Sn3S5Se, sheet by optB88-vdW (remark: doubtful) -> ionization potential 6.60 eV
Ge4SSe3 in Pmmm by r2SCAN meta-GGA -> lattice parameter a 3.934 Å, cell parameter along the b axis 5.571 Å, c-axis lattice parameter 7.871 Å, mass per unit volume 5.386 g/cc, average nearest-neighbor distance ⟨d$_{NN}$⟩ 2.764 Å
NaSb in P2$_1$/c, uniaxially strained by -3% along [100] by DFT (PBE) -> m$_h$* (harmonic average over directions) 0.677 m_0, E$_{strained}$ − E$_{unstrained}$ 1.682 meV per atom, longitudinal stress in uniaxial tension (+) or compression (−) -0.526 GPa
ScLuAl$_2$Se$_6$ in P2$_1$/c by SCAN -> electron effective mass m* 1.27 m_0
alpha-beryllium sulfate by DFT (PBEsol) -> electron effective mass m* 0.61 m_0
YSc$_2$Ga$_2$N$_5$ in R3m by PET-OMat-S (machine-learned potential) -> average volume per atom 11.4 Å3/atom
cinnabar mercury telluride, +2.25% isotropic strain within the (0001) plane by PBE+D3 -> E$_{strained}$ − E$_{unstrained}$ 5.154 meV per atom, mean in-plane stress σ$_∥$ (positive = tensile) 1.137 GPa
CaCuOS in Pmmm, at 15 GPa by DFT (PBEsol) -> mean Fermi speed 6.307 10⁵ m/s
In$_2$O$_2$ClBr in Pmm2 by r²SCAN+rVV10 (remark: doubtful) -> m$_h$* (harmonic average over directions) 0.943 m_0
RhCo$_4$ in R-3m, uniaxially strained by +1.5% along [0001], zero transverse strain by DFT (PBEsol) -> mean density of states in a window of roughly ±0.2 eV centred on E$_F$ 1.272 states/eV per atom, near-E$_F$ spin polarization -45.12 %, maximum local spin moment 1.739 μB, E$_{strained}$ − E$_{unstrained}$ 3.108 meV per atom, longitudinal stress in uniaxial tension (+) or compression (−) 6.380 GPa
ZrTi3Si4 in Cc, +1.5% biaxial strain in the (001) plane, other dimensions held by DFT (PBEsol) -> mean density of states in a window of roughly ±0.4 eV centred on E$_F$ 0.434 states/eV per atom
Ag$_2$PNS$_4$ in Cm by PBE+D3(BJ) -> mean density of states in a window of roughly ±0.2 eV centred on E$_F$ 0.395 states/eV per atom
Ga$_3$AlN$_4$ in Cm by DFT (PBEsol) -> calculated bandgap energy 2.08 eV; vs experiment: Al0.25Ga0.75N (alloy): optical gap 4.2 eV (film, nanostructure, 10 K, approximate absorption edge, waveguide layer in GaN quantum dot heterostructure, photoluminescence excitation)
Pb$_2$SnTiO$_6$ in P4mm by r2SCAN meta-GGA -> calculated minimum direct band gap 2.744 eV
3R-MoSSe in R3m, -2% biaxial strain in the (0001) plane by GLLB-SC -> m$_h$* (harmonic average over directions) 0.955 m_0
GeSnS$_2$Se$_2$, freestanding sheet, +1.2% in-plane biaxial strain by DFT (PBEsol) (remark: without LO-TO splitting) -> highest-frequency Γ mode without LO–TO splitting 338 cm-1
FeB-type TiSi in Pnma, +1.6% uniaxial strain along [010], other dimensions held by LAK -> mean density of states in a window of roughly ±0.2 eV centred on E$_F$ 0.264 states/eV per atom
MnFe$_2$CoGe$_2$ in P3m1 by DFT (PBEsol) -> mass per unit volume 9.075 g/cc, average nearest-neighbor distance ⟨d$_{NN}$⟩ 2.410 Å, lattice parameter a 3.983 Å, c-axis lattice parameter 4.938 Å, Co-site bond length averaged over the 11 nearest neighbours 2.531 Å
Ga$_2$Al$_2$Se$_3$S in P3m1, at 3 GPa by PBE+D3(BJ) -> average volume per atom 22.0 Å3/atom
AlBN$_2$ in P3m1 by DFT (PBEsol) -> calculated minimum direct band gap 4.873 eV
MnFe$_2$Ga in I4/mmm, (001)-plane biaxial strain: +2.25%, cell clamped out of plane by MACE-MPA-0 (machine-learned potential) -> E$_{strained}$ − E$_{unstrained}$ 11.89 meV per atom, mean in-plane stress σ$_∥$ (positive = tensile) 6.555 GPa
Hg$_2$SeTe in R3m, same cell size and shape as Cd$_2$SeTe by DFT-LDA -> lowest optical-branch frequency at the BZ center (negative for an imaginary mode) 17.65 cm-1
RuNiSi$_2$ in P4/mmm by AM05 -> mean density of states in a window of roughly ±0.2 eV centred on E$_F$ 0.338 states/eV per atom
PbSnO$_2$ in Pma2, -1% isotropic strain within the (001) plane by LAK -> calculated minimum direct band gap 2.282 eV
AlSb$_2$AsTe$_5$ in P3m1 by SevenNet-0 (machine-learned potential) (remark: doubtful: it includes the strain energy of another functional's geometry) -> formation energy from the elements -0.13 eV per atom
w-BN in P63mc by DFT (PBEsol) -> average high-frequency dielectric constant 4.649, directionally averaged long-wavelength refractive index 2.156, birefringence (n$_e$ − n$_o$) 0.037; vs experiment: BN (F-43m): electronic permittivity 4.5; BN (hexagonal layered (hBN), P63/mmc): size of the birefringence 0.9 (single crystal, at 250 nm, optically negative, imaging spectroscopic ellipsometry); BN (phase not stated): refractive index 2.117 (at 589 nm, cation coordination 4, mean if anisotropic)
Sr3SnTi2O9 in Cmmm, +2.4% biaxial strain in the (001) plane by DFT (PBEsol) -> lattice parameter a 5.718 Å, cell parameter along the b axis 17.16 Å, c-axis lattice parameter 3.910 Å, mass per unit volume 5.377 g/cc, average nearest-neighbor distance ⟨d$_{NN}$⟩ 2.120 Å, shortest Ti nearest-neighbour distance 1.956 Å
Fe3NiP4 in Pm by DFT (PBEsol) -> lattice parameter a 4.987 Å, cell parameter along the b axis 3.211 Å, c-axis lattice parameter 5.573 Å, mass per unit volume 6.514 g/cc, average nearest-neighbor distance ⟨d$_{NN}$⟩ 2.198 Å, conventional unit cell angle β 90.30 degrees
omeiite (OsAs$_2$) by DFT (PBEsol) -> lattice parameter a 5.428 Å, cell parameter along the b axis 6.194 Å, c-axis lattice parameter 3.010 Å, mass per unit volume 11.16 g/cc, average nearest-neighbor distance ⟨d$_{NN}$⟩ 2.442 Å, shortest Os nearest-neighbour distance 2.442 Å; vs experiment: a = 5.412, b = 6.19, c = 3.013 Å (on the paper's own axes), density 11.2 g/cm³ (omeiite, 298 K, calculated from cell of natural mineral, about 14% Ru on Os site, X-ray cell)
Sn$_2$SiGeO$_8$ in Pmmn by r2SCAN meta-GGA -> mass per unit volume 6.245 g/cc, average nearest-neighbor distance ⟨d$_{NN}$⟩ 1.862 Å, lattice parameter a 6.408 Å, cell parameter along the b axis 6.453 Å, c-axis lattice parameter 5.995 Å
HgAl$_2$CSi in P3m1, at 3 GPa by rSCAN (remark: doubtful) -> mean density of states in a window of roughly ±0.2 eV centred on E$_F$ 0.303 states/eV per atom
YSc$_2$N$_3$ in Cmcm, uniaxially strained by -2.25% along [010], zero transverse strain by HSE06 hybrid DFT -> calculated minimum direct band gap 1.524 eV